rhombohedral TiF3 (R-3c): theory against experiment

### Lattice constant a
| source | value | notes |
|---|---|---|
| r²SCAN+D3 | 5.118 Å | calculated |
| r²SCAN0 | 5.367 Å | calculated |
| rev-vdW-DF2 | 5.551 Å | calculated |
| SCAN | 5.52 Å | calculated |
| r²SCAN | 5.35 Å | calculated |
| optB88-vdW | 5.383 Å | calculated |
| rVV10 | 5.549 Å | calculated |
| revPBE+D3 | 5.413 Å | calculated |
| optB86b-vdW | 5.437 Å | calculated |
| PBE0 | 5.569 Å | calculated |
| LAK | 5.242 Å | calculated |
| vdW-DF2 | 5.637 Å | calculated |
| r²SCAN+D4 | 5.286 Å | calculated |
| HSE06 | 5.571 Å | calculated |
| measured | 5.426 Å | VF3 type |
| measured | 5.434 Å | diffraction |
| measured | 5.44 Å | VF3 type |

### Cohesive energy
| source | value | notes |
|---|---|---|
| r²SCAN | 5.48 eV/atom | calculated |
| r²SCAN+rVV10 | 5.56 eV/atom | calculated |
| measured | 5.36 eV per atom | heats of formation |

### Density
| source | value | notes |
|---|---|---|
| r²SCAN | 3.09 g/cm³ | calculated |
| measured | 2.98 g/cm³ | - |
| measured | 3 g/cm³ | powder |